Computed values

crystal & space group & functional & remark & formation energy from the elements [eV per atom] & measured \\
\hline
Ni2CuAl & P4/mmm & HSE06 & doubtful: it includes the strain energy of another functional's geometry & -0.4 & Ni2CuAl (alloy, Pm-3m): formation enthalpy -155.6 kJ/mol, or -0.4032 eV/atom (high-temperature direct reaction calorimetry) \\
Sn$_2$Ag$_3$Pd$_3$ & P-6m2, #187 & r2SCAN & - & -0.2 & - \\
SrZnC2O6 & R-3 & BLYP & - & -1.9 & - \\
TiMoGeC3 & P3m1 & HSE06 & - & 0.2 & - \\
Al$_2$BP$_2$As & I-4m2, #119 & LDA & - & -0.2 & - \\
Ti4InC2As & P-6m2 & HSE06 & - & -0.9 & - \\
Al$_2$W$_2$S$_3$O$_5$ & P1, #1 & LDA & doubtful: it includes the strain energy of another functional's geometry & -1.8 & - \\
GaCuCaSr & R3m, #160 & SevenNet-l3i5 (machine-learned potential) & - & -0.3 & - \\
Cs2HgFBr3 & Immm & r2SCAN & - & -1.7 & - \\
Ag2CdSiSe3Te & Cm & TPSS & doubtful: it includes the strain energy of another functional's geometry & -0.3 & - \\
NbGaF6 & P312 & WC & doubtful: it includes the strain energy of another functional's geometry & -2.7 & - \\
ordered PtTa$_{0.75}$Nb$_{0.25}$ & I4/mmm, #139 & PET-MAD-S 1.6 (machine-learned potential) & - & -0.7 & - \\
In$_2$AuPd & P4/mmm, #123 & r2SCAN & - & -0.3 & - \\
AlHf$_5$C$_2$ & P-6m2, #187 & r2SCAN & - & -0.7 & - \\
Y2ZnGeN4 & I-4 & PET-OMAD-S (machine-learned potential) & - & -0.9 & - \\
HgAgLiSiSe$_3$Te & P1, #1 & N12 & - & -0.4 & - \\